DFT results

Formula; Symmetry; System; Functional; Calculated minimum direct band gap [eV]; lab value
SrTiF6; R-3; -; mBEEF; 5.515; -
CsLuSTe; R3m, rhombohedral; -; HSE06; 2.421; -
SrHfAs2O8; P-3m1, trigonal; -; DD-r2SCANH; 7.707; -
CdAlGaSe3Te; P1, triclinic; -; SOGGA11-X; 4.159; -
RbInSe; Cmcm, orthorhombic; under uniaxial strain of +1% in the [010] direction; mBJ; 0.633; -
RbMgAgTe2; I-4m2, tetragonal; -; PBEsol+SOC; 1.208; -
LiBeP; P63/mmc, hexagonal; -; DD-RSH-CAM; 2.664; -
aluminium nitride; -; biaxially strained by -3.6% in the (10-10) plane; LDA; 4.586; unstrained AlN (wurtzite, P63mc): band gap = 6.1 eV (0 K)
InGa3Te3S; P3m1, trigonal; external pressure of 1 GPa; HSE06+D3; 1.243; -
GeSiN2O; Cm, monoclinic; biaxially strained by +1.5% in the (001) plane, cell otherwise fixed; PBE0; 5.945; -
ordered Sc0.5Al0.5N; I41/amd, tetragonal; biaxially strained by -1.5% in the (110) plane; mBEEF; 1.453; -
BeSe; P63/mmc; -; HSE06; 3.347; BeSe (zincblende, F-43m): smallest direct gap = 5.5 eV (direct gap at zone centre)
NaLiSrBr4; Cm; at 2 GPa; HSE06; 5.558; -
Al3P2As; I-4m2; -; HSE06; 2.595; -
Cu2InGaSe2S2; Fmm2; -2.25% uniaxial strain along [010]; HSE06; 1.166; Cu2InGaSe2S2 (alloy, I-42d): band gap = 1.56 eV (nanostructure, 295 K, optical absorption)
CsH2N; Cm, monoclinic; biaxially strained by +1% in the (100) plane; vdW-DF2; 1.607; -